* AgGaS2 in P-4m2, on the lattice of AgGaSe2: PET-OMat-S (machine-learned potential) B0 26 GPa; vs measured: unstrained AgGaS2 (I-42d): bulk modulus = 72.2 GPa (average of published measurements)
* Al2Ca6O in Fm-3m: DFT-PBEsol ΔHf -0.75 eV per atom
* C2H6Hg in P21/c: HSE06+D3(BJ) (remark: doubtful) conduction-band effective mass 1.05 m0
* Al3O2Sc9 in P-3m1: DFT-r2SCAN (remark: doubtful: it includes the strain energy of another functional's geometry) ΔHf -1.19 eV per atom
* Pt2Se3Te3W in Cm, at 4 GPa: DFT-r2SCAN theoretical E_gap 0.00 eV
* SSe5Sn5Te4 in P3m1: r2SCAN+D3(BJ) cell volume per atom 28.3 Å³/atom
* MnO6SSr in P312: SCAN+rVV10 conduction-band effective mass 1.30 m0
* BaPb2SeTe2 in Immm: PET-OMat-S (machine-learned potential) Hill shear modulus 16.09 GPa, Hill-averaged Young's modulus 42.01 GPa, VRH Poisson's ratio 0.305, longitudinal sound velocity vl (polycrystalline) 2.913 km/s, aggregate shear-wave velocity VS 1.542 km/s, Debye temperature from elastic wave velocities 155.1 K